Calculations on the point defect V_Mo⁰ in ZrMo₂ Laves phase (periodic cell with 24 atoms) with r²SCAN yield a DOS within ~0.4 eV of EF of 0.808 states/eV per atom.

With PBEsol+D3(BJ), we obtain for CaO (space group I4/mmm) (under +3% of biaxial strain in the (001) plane) a computed largest energy gap near the Fermi level of 3.390 eV and a computed E_LUMO − E_HOMO of 3.390 eV. In the lab, unstrained CaO (Fm-3m) shows a band gap of 7.0 eV.

With r²SCAN, we obtain for Se substituting for I (next to 6 Na) in KNa3I4 (space group Pm-3m) (1 in 16) a cell parameter a of 6.625 Å, a ⟨dNN⟩ (dopant site, 6-fold coordination) of 3.193 Å and a relative change in volume per atom of -0.748 %.

Calculations on the point defect Mg_Li⁰ in Nowotny–Juza LiMgAs (periodic cell with 48 atoms) with r²SCAN yield a mean outward relaxation of the nearest neighbours around the defect of -0.021 Å and a max. displacement of host atoms of 0.071 Å.